DFT results

Calculations on a neutral B interstitial (B_i) in tetragonal LiPt6Pd (space group P4/mmm) (32 atoms/cell) with RPBE yield a density of states within about 0.4 eV of the Fermi energy of 0.976 states/eV per atom.

Calculations on the (010) surface of C54 TiSi2 (space group Fddd) (12.3 Å film) with DFT (LDA) (remark: doubtful: it includes the strain energy of another functional's geometry) yield a γ_surf of 2.27 J m⁻².

Calculations on tetragonal ScTaO4 (space group I-4m2) with DFT-PBEsol yield a ⟨ε∞⟩ of 4.803 and a static refractive index n(0) averaged over directions of 2.192.

With HSE06@PBE, we obtain for a wurtzite CdS(11-20) slab (space group P6_3mc) (8.3 Å thick film) a VBM depth below vacuum of 6.78 eV. Experiment gives CdS (P63mc) an ionisation energy of 7.26 eV (photoemission).

With HSE06@PBE, we obtain for a 2D form of Sn3SiS8 a computed widest DOS gap near the Fermi level EF of 2.021 eV and a computed energy gap between occupied and unoccupied states of 2.021 eV.

With GLLB-SC, we obtain for CdZn5S4TeSe (space group Cm) an electron effective mass of 0.16 m_e.

Calculations on orthorhombic Ga4AlP5 (space group Imm2) with DFT-HSE06 yield a computed widest DOS gap near the Fermi level EF of 2.358 eV and a computed energy gap between occupied and unoccupied states of 2.358 eV.

Calculations on a rhombohedral Nb2WMo2(0001) slab (space group R-3m) (9.2 Å thick film) with DFT (LDA) (remark: doubtful: it includes the strain energy of another functional's geometry) yield a γ_surf of 3.74 J m⁻².

With DFT-PBE, we obtain for neutral antisite Sc on the In sublattice (ScIn) in tetragonal Sc2Ni2In (space group P4/mbm) (30-atom simulation cell, with respect to the elemental phases) (remark: doubtful: it includes the strain energy of another functional's geometry) a formation energy E_f of 0.46 eV.

With DFT-PBEsol, we obtain for CuAu-ordered Ga2AsP (space group P-4m2) a bulk modulus of 77 GPa.

Calculations on rhombohedral MgMnTi2O6 (space group R3) with DFT (LDA) yield a computed widest DOS gap near the Fermi level EF of 1.251 eV and a computed energy gap between occupied and unoccupied states of 1.251 eV.

With DFT-PBE, we obtain for the (11-20) surface of PtNiAl3 (space group P3m1) (8.3 Å film) a work function φ of 4.68 eV.

With PET-OMAD-S (machine-learned potential), we obtain for monoclinic In3Al3AsP5 (space group Cm) an arithmetic mean of the Voigt and Reuss shear moduli of 33.67 GPa, a Hill-averaged Young's modulus of 87.18 GPa, a maximum phonon frequency at Γ (simulation cell) of 432.3 cm⁻¹, an enthalpy of mixing ΔH_mix from the Cm end members InAlAs2 and InAlP2 of 3.005 meV per atom, a Hill-averaged Poisson ratio of 0.294 and an empirically predicted hardness HV of 5.085 GPa.

With DFT-HSE06, we obtain for a chalcopyrite CdGeAs2(110) slab (space group I-42d) (6.4 Å thick film) a computed energy band gap of 1.05 eV. Experiment gives bulk CdGeAs2 (chalcopyrite, I-42d) a band gap of 0.53 eV (298 K).

Calculations on monoclinic MgZnSi2N4 (space group P2_1) with DFT-PBE yield an a-axis lattice constant of 5.291 Å, a length of lattice vector b of 5.059 Å, a c-axis lattice parameter of 6.397 Å, a D_calc of 3.916 g/cm3, a mean nearest-neighbour distance of 1.832 Å and an angle between the a and c axes of the conventional cell of 90.02 deg.

With PBE+D3(BJ), we obtain for monoclinic Sn4S7Se (space group Cm) a cell volume per atom of 22.9 Å³ per atom.

Calculations on a tetragonal BaFe2PAs(100) slab (space group I4mm) (3.8 Å thick film) with PET-OMat-S (machine-learned potential) yield a γ_surf of 1.03 J m⁻².

Calculations on a monoclinic Hf2GeSi3(100) slab (space group C2) (6.6 Å thick film) with DFT-PBEsol yield a density of states within about 0.2 eV of the Fermi energy of 0.520 states/eV per atom.

With DFT-PBEsol, we obtain for the (010) surface of HfWO4 (space group Cmmm) (10.4 Å film) a mean nearest-neighbour distance of 1.983 Å, a separation of the film's two opposite outermost atomic planes of 9.479 Å and a min. internuclear distance of 1.907 Å.

With PBE+D3(BJ), we obtain for neutral interstitial S (S_i) in 1T-NbS2 (in-plane strain: +1% biaxial, plane: (0001), cell size: 27 atoms, μ_Nb at the Nb-rich limit) a formation energy E_f of 3.99 eV.

Calculations on the (110) surface of LiF (space group Fm-3m) (4.3 Å film) with DFT-r2SCAN yield a VBM depth below vacuum of 7.24 eV. As measured, LiF (Fm-3m) has an ionisation energy of 12.3 eV (approximate; called work function, vacuum level to valence band top).

With DFT-PBEsol, we obtain for tetragonal YSc2InN4 (space group I4/mmm) an a-axis lattice constant of 4.641 Å, a c-axis lattice parameter of 9.213 Å, a D_calc of 5.852 g/cm3, a mean nearest-neighbour distance of 2.303 Å and a min. internuclear distance of 2.302 Å.

Calculations on a cubic AgSe(110) slab (space group F-43m) (19.0 Å thick film) with r2SCAN+D3(BJ) yield a density of states within about 0.2 eV of the Fermi energy of 0.851 states/eV per atom.

Calculations on a tetragonal Cd4HgS5(100) slab (space group I-4m2) (6.3 Å thick film) with DFT-PBE yield a mean nearest-neighbour distance of 2.515 Å, a separation of the film's two opposite outermost atomic planes of 4.566 Å and a min. internuclear distance of 2.485 Å.